First-principles data

We ran PBE+rVV10L on hexagonal NbP in #187 and found that its ΔHf is -1.0 eV atom⁻¹.
We ran PBE on tetragonal Cs2LiInCl6 in #123 (remark: doubtful: it includes the strain energy of another functional's geometry) and found that its ΔHf is -1.6 eV atom⁻¹.
When rock-salt TiC in Fm-3m is calculated with PBE, the ΔHf is -0.9 eV atom⁻¹. In the lab, it shows a formation enthalpy of -184.5 kJ/mol (298 K).
We ran PBE on SrNi2C2 in Fddd and found that its ΔHf is 0.3 eV atom⁻¹.
We ran PBE+U on Ba2LuCr3O8 in P4/mmm and found that its ΔHf is -2.8 eV atom⁻¹.
We ran PBE on rhombohedral TiMoCN in #160 and found that its ΔHf is -0.8 eV atom⁻¹.
When rhombohedral LaGa2BO6 in #155 is calculated with PBE, the ΔHf is -2.0 eV atom⁻¹.
When orthorhombic RuNi in #65 is calculated with PBE, the ΔHf is 0.4 eV atom⁻¹.
When gamma-TiAl in #123 is calculated with PBEsol, the ΔHf is -0.4 eV atom⁻¹. In experiments on it, the formation enthalpy is -72.7 kJ/mol.
When beta-Ge3N4 in #176 (starting from the P63 structure) is calculated with PBE (remark: doubtful), the ΔHf is 0.0 eV atom⁻¹. Experimentally, Ge3N4 (phase not stated) has a formation enthalpy of -61.9 kJ/mol (298 K).
We ran PBEsol on Hf4Sn3 in P6/mmm and found that its ΔHf is -0.1 eV atom⁻¹.
When delafossite AgInO2 in #166 is calculated with PBEsol, the ΔHf is -1.1 eV atom⁻¹.
We ran PBEsol on MgCd2ZnSe4 in Pm (remark: doubtful: it includes the strain energy of another functional's geometry) and found that its ΔHf is -0.7 eV atom⁻¹.
When cubic NaSb in #225 is calculated with AM05 (remark: doubtful: it includes the strain energy of another functional's geometry), the ΔHf is 0.3 eV atom⁻¹. Experiment gives NaSb (P21/c) a formation enthalpy of -64 kJ/mol (298 K, thermochemical tables).
We ran PBEsol on tetragonal CoRh2NiAl4 in #107 and found that its ΔHf is -0.8 eV atom⁻¹.
When tetragonal ZrCuSn2 in #129 is calculated with PET-OMat-S (machine-learned potential), the ΔHf is -0.3 eV atom⁻¹.
We ran PBEsol on trigonal MgZnAsI in #156 and found that its ΔHf is -0.4 eV atom⁻¹.
We ran PBEsol on orthorhombic In2GaP2As in #44 and found that its ΔHf is -0.2 eV atom⁻¹.
When cubic Pr3InC in #221 is calculated with PBE, the ΔHf is -0.4 eV atom⁻¹.
We ran PBEsol on rhombohedral HfTaC2 in #166 and found that its ΔHf is -0.9 eV atom⁻¹.
We ran PBE+D3(BJ) on orthorhombic CuBiSe2 in #59 and found that its ΔHf is -0.2 eV atom⁻¹. Experimentally, CuBiSe2 (phase not stated) has a formation enthalpy of -105.9 kJ/mol (298 K, EMF).
When Sn2PbSeTe2 in P3m1 is calculated with PBE (remark: doubtful: it includes the strain energy of another functional's geometry), the ΔHf is -0.4 eV atom⁻¹.
When tetragonal ordered InAs0.5Sb0.5 in #115 is calculated with r²SCAN, the ΔHf is 0.0 eV atom⁻¹.
We ran rSCAN on rock salt ZnSe (remark: doubtful: it includes the strain energy of another functional's geometry) and found that its ΔHf is -0.5 eV atom⁻¹. In experiments on ZnSe (F-43m), the formation enthalpy is -0.8447 eV/atom (298 K).
When orthorhombic MgZnGeO4 in #74 is calculated with PBEsol, the ΔHf is -2.0 eV atom⁻¹.
When hexagonal Mo3Ir3Ge2Si in #174 is calculated with LAK (remark: doubtful: it includes the strain energy of another functional's geometry), the ΔHf is -0.2 eV atom⁻¹.
We ran PBE on Zr3CN in R3c and found that its ΔHf is -1.1 eV atom⁻¹.
When orthorhombic TaV2WO8 in #35 is calculated with PBEsol (remark: not the ground state), the ΔHf is -2.4 eV atom⁻¹.
We ran PBEsol on tetragonal Sr2ScNbO6 in #123 and found that its ΔHf is -3.2 eV atom⁻¹.
When Ge3Sn in R3m is calculated with rev-vdW-DF2, the ΔHf is 0.1 eV atom⁻¹.
When B4 MgS (B4-type starting model) is calculated with PBEsol, the ΔHf is -1.4 eV atom⁻¹. Measurements on MgS (Fm-3m) find a formation enthalpy of -346 kJ/mol (298.15 K).
We ran PBEsol on tetragonal ZrSeN2S in #119 and found that its ΔHf is -0.2 eV atom⁻¹.